trigonal BaSi2 (P-3m1): theory against experiment

Density: calculated: r2SCAN+rVV10 4.25 g/cm³; vdW-DF-cx 4.31 g/cm³; optB86b-vdW 4.26 g/cm³; r²SCAN 4.2 g/cm³; PBEsol 4.348 g/cm³; PBE 4.19 g/cm³ | lab: 4.26 g/cm³ (high-pressure form, EuGe2 type)
Volume: calculated: PET-OMat-S (machine-learned potential) 25.74 Å³/atom; MS-PBEl 25.7 Å³/atom; OFR2 24.94 Å³/atom; HSE06 25.39 Å³/atom; PBEsol 24.45 Å³/atom; MS-B86bl 25.67 Å³/atom; revPBE 26.32 Å³/atom; r2SCAN+rVV10 25.22 Å³/atom; PET-OMAD-S (machine-learned potential) 24.58 Å³/atom; r2SCAN+rVV10+SOC 25.23 Å³/atom; LDA 24.03 Å³/atom; PBE 25.56 Å³/atom; r²SCAN 25.52 Å³/atom; vdW-DF-cx 24.85 Å³/atom | lab: 25.20 Å³/atom (diffraction)
Superconducting temperature: calculated: isotropic Eliashberg theory in PBEsol 0.3 K; anisotropic Eliashberg theory in PBEsol 0.3 K; r2SCAN, by McMillan's formula 0.14 K; r2SCAN, by Allen and Dynes formula 0.14 K; r²SCAN 0.11 K; isotropic Eliashberg theory in r2SCAN 0.1 K | lab: 6.8 K (EuGe2 type)